Simulation summary

DFT (PBEsol) predicts that Sn2SiGe3 (P3m1) has a density of states within about 0.4 eV of the Fermi energy of 0.093 states/eV per atom.

r2SCAN0 predicts that the Ga5NP3As (100) surface (Imm2) (3.8 Å film) has a calculated bandgap energy of 2.38 eV.

DFT (PBEsol) gives intermetallic AuCuSn2 (P-6m2) a bulk modulus B0 of 92 GPa.

PET-OMat-S+D3(BJ) (machine-learned potential) predicts that Cu on the Pb site in 4H-lead iodide (1 in 8) has an energy of substitution of 2.29 eV.

HSE06@PBE gives the Rb3BrI2 (110) surface (P4/mmm) (6.0 Å film) a calculated bandgap energy of 4.33 eV.

DFT (PBE) gives C on the N site (next to 3 Nb and 3 Ta) in tantalum niobium nitride (TaNb2N3) (P-6m2) (8.33% C) a unit-cell parameter a of 2.961 Å, a unit cell dimension c of 8.636 Å, an average distance from the impurity site to the 6 nearest atoms of 2.231 Å and a volume change per atom of 0.352 %.

RPBE predicts that a (10-10) film of MoC (about 8 Å thick, with P for the outermost C) has a work function Φ of 4.83 eV.

DFT (PBEsol) gives BaSrCu4O4 (I-4m2) (remark: doubtful: it includes the strain energy of another functional's geometry) an excess enthalpy over a mechanical mixture of I41/amd SrCu2O2 and I41/amd BaCu2O2 of 8.169 meV per atom.

PBE0@PBE gives an atomically thin sheet of 3R-molybdenum ditelluride (3 layers) (remark: doubtful) an electron affinity (EA) of 3.34 eV. Measurements on MoTe2 (P63/mmc) find an electron affinity of 4.14 eV (film, 5.6 nm, UPS valence edge combined with the Tauc gap).

DFT (PBEsol) predicts that an atomically thin sheet of PbSe (lead selenide) has an ionization potential (IP) of 4.40 eV.

PBE+D3(BJ) gives an atomically thin sheet of Pt3SeS5 (R3) (2 layers) a mean NN distance of 2.406 Å, a separation of the outermost nuclei along the surface normal of 7.433 Å and a mean layer spacing of 4.834 Å.

DFT (r2SCAN) gives B20 iron monosilicide a mean atomic volume of 10.7 Å³ per atom.

SevenNet-l3i5 (machine-learned potential) predicts that a neutral Sn vacancy in α-tin monoxide (32-atom cell, O-rich) (remark: doubtful: it includes the strain energy of another functional's geometry) has a formation energy of -1.10 eV.

DFT (PBEsol) predicts that Sb4SeTe5 (C2/m) has a bulk modulus B0 of 37 GPa.

DFT (r2SCAN) predicts that cadmium mercury magnesium telluride (CdHgMgTe3) (Imm2) has a mass per unit volume of 5.723 g/cm^3, a mean NN distance of 2.818 Å and an average distance from Mg to its 4 nearest neighbors of 2.797 Å.

DFT (PBEsol) gives a neutral C vacancy in Hf4C3N (Pm-3m) (32-atom cell) a density of states within about 0.4 eV of the Fermi energy of 0.201 states/eV per atom.

DFT (LDA) predicts that the intermetallic Fe2Ni3 (100) surface (C2/m) (10.7 Å film) has a density of states within about 0.2 eV of the Fermi energy of 1.020 states/eV per atom, a spin polarization near EF of -65.56 % and a highest spin moment of any atom of 3.018 μB.

DFT (PBEsol) gives Te3Se5 (Pm-3m) a bulk modulus B0 of 71 GPa.

optB86b-vdW predicts that Se substituting for P in Al2NP (C222) (under +0.8% of biaxial strain in the (110) plane (on the ordered crystal's own axes), 1 in 8) has a density of states within about 0.4 eV of the Fermi energy of 0.061 states/eV per atom.

DFT (r2SCAN) gives hafnium titanium oxide (HfTi3O8) (Immm) a mean atomic volume of 10.9 Å³ per atom.

DFT (LDA) gives P on the S site in NbMoS2Se2 (P-6m2) (1 in 8) (remark: doubtful: it includes the strain energy of another functional's geometry) an energy of substitution of 2.27 eV.

PBEsol+D3(BJ) gives the zinc blende boron phosphide (110) surface (9.6 Å film) a calculated bandgap energy of 0.38 eV. In experiments on bulk BP (F-43m), the band gap is 2.0 eV (300 K).

DFT (r2SCAN) gives the (100) facet of cobalt nickel silicide (Co3Ni2Si10) (C2/m) (10.9 Å film) a density of states within about 0.2 eV of the Fermi energy of 0.349 states/eV per atom.

DFT (PBE) predicts that a (10-10) film of Sc2AlN3 (about 8 Å thick ({211} on the underlying cubic axes)) has an ionization potential (IP) of 3.90 eV.